DFT results

Calculations on PtSe [P42/mmc] with DFT (PBEsol) yield a cell volume per atom of 21.3 Å³ per atom.
With r2SCAN meta-GGA, we obtain for Ti$_{2}$TaGe$_{6}$ [C222, #21] an electron-phonon mass enhancement parameter λ of 0.301 and an electronic mean free path ℓ at room temperature of 10.32 nm.
Calculations on Ta$_{3}$Mn [P4/mmm, #123] with PET-OMat-S (machine-learned potential) yield an enthalpy of formation of -0.11 eV/atom.
With mBEEF, we obtain for NiSnTe$_{2}$ [R$\bar{3}$m, #166] a density of electronic states g(E) within roughly 0.2 eV on either side of the Fermi level of 0.662 states/eV per atom and an average electron speed at the Fermi level of 6.928 10⁵ m/s.
Calculations on TiMo$_{2}$Al [Ama2, #40] with SCAN yield a density of electronic states g(E) within roughly 0.2 eV on either side of the Fermi level of 0.998 states/eV per atom.
Calculations on GeSi$_{3}$ [R3m, #160] with DFT (PBEsol) yield a theoretical bandgap energy of 0.41 eV.
Calculations on ScInAl$_{2}$O$_{6}$ [P$\bar{3}$m1, #164] with DFT (PBEsol) yield an enthalpy of formation of -2.86 eV/atom.
Calculations on ZnSbI [Cmcm, #63] with DFT-LDA yield an orientationally averaged effective hole mass (harmonic average) of 0.177 mₑ.
With r2SCAN meta-GGA, we obtain for SrCuIn3 [I4mm] (on the lattice of LaCuIn3) an electron-phonon resistivity at 300 K of 10.7 micro-ohm cm.
With DFT-LDA, we obtain for VIrCo [P6$_{3}$/mmc, #194] (+1.5% (0001) biaxial strain) a theoretical bandgap energy of 0.00 eV.
Calculations on Ag$_{2}$SeO$_{4}$ [Fddd, #70] with MACE-MPA-0 (machine-learned potential) yield a cell volume per atom of 15.8 Å³ per atom. In the lab, it shows a volume of 14.60 Å³/atom (diffraction).
Calculations on ZrCr$_{5}$Ga$_{2}$ [P$\bar{4}$m2, #115] with r2SCAN meta-GGA yield a cell volume per atom of 13.3 Å³ per atom.
Calculations on Mg$_{2}$Sn$_{2}$GeO$_{8}$ [C2, #5] with mBEEF yield a theoretical lowest direct band-gap energy E$_{dir}$ of 3.522 eV.
With TM, we obtain for Sc$_{3}$Ru$_{3}$BP$_{2}$ [P$\bar{6}$2m, #189] a density of electronic states g(E) within roughly 0.2 eV on either side of the Fermi level of 0.210 states/eV per atom.
With DFT (PBEsol), we obtain for TaTiC$_{2}$ [Pmmn, #59] a cell volume per atom of 10.5 Å³ per atom.
Calculations on In4S2Te3Se [P1] (-1% biaxial strain in the (010) plane) with HSE06 hybrid DFT yield an a-axis length of 7.190 Å, a b of 7.431 Å, a c lattice constant of 7.396 Å, a crystallographic density D$_{x}$ of 4.987 g/cm^3, a mean nearest-neighbour distance of 2.552 Å and a shortest Te–X distance (X in the first shell) of 2.798 Å.
With HSE06 hybrid DFT, we obtain for Li$_{2}$AlRhO$_{4}$ [P2/m, #10] a theoretical lowest direct band-gap energy E$_{dir}$ of 3.643 eV, an orientationally averaged effective hole mass (harmonic average) of 2.025 mₑ, a Voigt–Reuss–Hill shear modulus of 83.81 GPa, an aggregate Young's modulus Y (VRH) of 211.6 GPa, a Hill-averaged Poisson ratio of 0.263 and a polycrystalline longitudinal sound velocity of 7.234 km/s.
With r2SCAN meta-GGA, we obtain for PtPd$_{3}$Mn$_{4}$ [I4/mmm, #139] (uniaxially strained by -2.4% along [100]) a c lattice constant of 14.40 Å, a crystallographic density D$_{x}$ of 10.35 g/cm^3, a mean nearest-neighbour distance of 2.685 Å, a shortest Mn–X distance (X in the first shell) of 2.684 Å, a first-shell Mn bond distance (max.) of 2.861 Å and an average Poisson strain of 0.818 %.
With PET-OMAD-S (machine-learned potential), we obtain for TiRhGa [P63/mmc] a single-crystal elastic constant C44 of 6.87 GPa, a Hill-averaged Poisson ratio of 0.414, a polycrystalline longitudinal sound velocity of 4.909 km/s, a polycrystalline transverse sound velocity of 1.879 km/s and a θ$_{D}$ from elastic constants of 261.6 K.
With HSE06 hybrid DFT, we obtain for ordered In0.25Ga0.25Al0.5P0.75Sb0.25 [Cm] an enthalpy of formation of -0.46 eV/atom.
Calculations on KZrNO$_{5}$ [C2/c, #15] with DFT (PBEsol) (remark: without LO-TO splitting) yield a maximum zone-center phonon frequency (no LO-TO splitting) of 913 cm⁻¹.
Calculations on AlY$_{4}$Ga$_{3}$ [P4/mmm, #123] with PET-OMat-S (machine-learned potential) yield a Voigt–Reuss–Hill shear modulus of 27.64 GPa, an aggregate Young's modulus Y (VRH) of 72.62 GPa, a single-crystal elastic constant C11 of 125.3 GPa, a single-crystal elastic constant C12 of 10.06 GPa, a single-crystal elastic constant C13 of 59.30 GPa and a single-crystal elastic constant C33 of 76.26 GPa.
With r2SCAN meta-GGA, we obtain for K$_{2}$NaH$_{2}$F [Cm, #8] a crystallographic density D$_{x}$ of 1.835 g/cm^3, a mean nearest-neighbour distance of 2.549 Å, an a-axis length of 19.37 Å, a b of 3.725 Å, a c lattice constant of 6.507 Å and a β (conventional cell) of 109.6 degrees.
Calculations on Sc$_{3}$Co$_{2}$Ga [P4/mmm, #123] (uniaxially strained by -3.6% along [001]) with WC yield a net magnetization of 0.13 μB/atom.